Calculated properties

InBi in #129, In-site Ge, 12.5% Ge by PBEsol => DOS within ~0.4 eV of EF 0.365 states/eV per atom
alpha-CaF2 by LDA => formation energy per atom -4.2 eV atom⁻¹; vs measured: formation enthalpy = -4.2134 eV/atom
hcp Al in #194, substitutional In dopant, 1.39% In by r²SCAN+rVV10 (remark: doubtful) => DOS within ~0.4 eV of EF 0.460 states/eV per atom
Mg2ZnO3 in #36 by HSE06@PBE => computed VBM–CBM gap 4.2 eV
Hf3C2N in #12 by PBEsol => DOS within ~0.4 eV of EF 0.187 states/eV per atom
(11-20) PbSnSeTe surface in #160, 4.4 Å film by r2SCAN (remark: doubtful: it includes the strain energy of another functional's geometry) => surface formation energy 0.2 J m-2
YSc6InN8 in #65, neutral In on the Sc site (site 2 of 3), 32-atom cell, from the pure elements by PBE => formation energy E_f 4.7 eV
Hf7ZrCN7 in P1, Cl substituting for N (site 4 of 7), 1 in 14 by r2SCAN => DOS within ~0.4 eV of EF 0.240 states/eV per atom
Al3PAs2 in #9, neutral Al vacancy defect (site 2 of 3), 36-atom cell, from the pure elements by r2SCAN (remark: doubtful: it includes the strain energy of another functional's geometry) => formation energy E_f 4.9 eV
CaCuF4 in #140, F-site O, 1 in 16 by SevenNet-0 (machine-learned potential) => substitution energy E_sub 2.7 eV
(11-20) InAlAsSb surface in #160, 6.5 Å film by PBE => average nearest-neighbor distance 2.601 Å, separation of the film's two opposite outermost atomic planes 5.260 Å, shortest nearest-neighbor distance 2.486 Å
Ag, (111) thin film, about 7 Å thick, with Pt for the outermost Ag by WC => DOS within ~0.2 eV of EF 1.178 states/eV per atom
(110) CsCl-type RuAl surface, 10.5 Å film by PET-MAD-S 1.6 (machine-learned potential) => surface formation energy 2.5 J m-2
(110) B2 RuSi surface, 12.4 Å film by LDA => workfunction 5.2 eV
HfSSe in #164 by PBE+D3(BJ) => V/N 23 Å³ per atom
BaFe2Se3 in Cmcm, neutral Ba vacancy, 24-atom cell by PBEsol => DOS within ~0.4 eV of EF 0.694 states/eV per atom
tetragonal SnO, isolated sheet, 1 layer by PBE+D3(BJ) => computed VBM–CBM gap 3.0 eV; vs measured: SnO (P4/nmm): optical gap = 4.2 eV (nanostructure, 1 layer, electron energy-loss onset)
ZrTiS4 in P21/m, (010) surface, 3.7 Å film by PBEsol => average nearest-neighbor distance 2.313 Å, separation of the film's two opposite outermost atomic planes 3.357 Å, shortest nearest-neighbor distance 2.198 Å
Mg in #166, neutral vacancy (site 2 of 2), 27-atom cell by PBE => avg. 1NN radial relaxation around the defect (+ outward, − inward) -0.026 Å, largest displacement magnitude among host-lattice atoms 0.040 Å
(010) TaNbW2O8 surface in #65, 10.4 Å film by LDA => workfunction 5.0 eV
In2Ga2N3As in #6, neutral As vacancy defect, 32-atom cell, from the pure elements by PBE => formation energy E_f 1.5 eV
(001) rock-salt VC surface in #225, 12.3 Å film by PBEsol => workfunction 4.3 eV; vs measured: VC (Fm-3m): work function = 3.85 eV (298 K)
Al2SeS in P3m1, sheet, 1 layer by LDA => cleaving energy 0.1 J m-2
CdZnSSe in #160 by PBE+D3(BJ) => computed Eg (direct) 0.685 eV; vs measured: Cd0.5Zn0.5S0.5Se0.5 (wurtzite, P63mc): band gap = 2.43 eV (film, 300 K, optical transmission)
GeSb2Se2Te2 in #160, isolated sheet, 2 layers by rev-vdW-DF2 (remark: doubtful) => CBM depth below vacuum 4.7 eV
cubic BN, N-site As, 1 in 27 by PBE+D3(BJ) => computed widest DOS gap near the Fermi level EF 3.163 eV, computed energy of the lowest unoccupied state relative to the highest occupied state 3.163 eV; vs measured: undoped BN (cubic, F-43m): band gap = 6.4 eV
WC-type NbN in P-6m2, neutral Nb vacancy, under -0.8% of biaxial strain in the (0001) plane, 36-atom cell, N-rich by r2SCAN => formation energy E_f 1.1 eV
ferroelectric LiNbO3 in R3c, neutral Li vacancy, 40-atom cell, from the pure elements by PBE (remark: doubtful: it includes the strain energy of another functional's geometry) => formation energy E_f 5.1 eV
FeMoSi2 in #4 by PBE => magnetic moment 0.2 Bohr magnetons per atom
GaS in #166 by HSE06 => computed VBM–CBM gap 2.3 eV; vs measured: GaS (3-layer polytype, R-3m): band gap = 2.55 eV (film, room-temperature photoluminescence)
wurtzite GaP in P63mc, (11-20) surface, 5.8 Å film by HSE06@PBE => computed Eg (direct) 2.248 eV; vs measured: GaP (P63mc): band gap = 2.19 eV (nanostructure, film, 10 K, photoluminescence excitation)
(10-11) GeS2 surface in #154, 8.0 Å film by r2SCAN => computed Eg (direct) 0.962 eV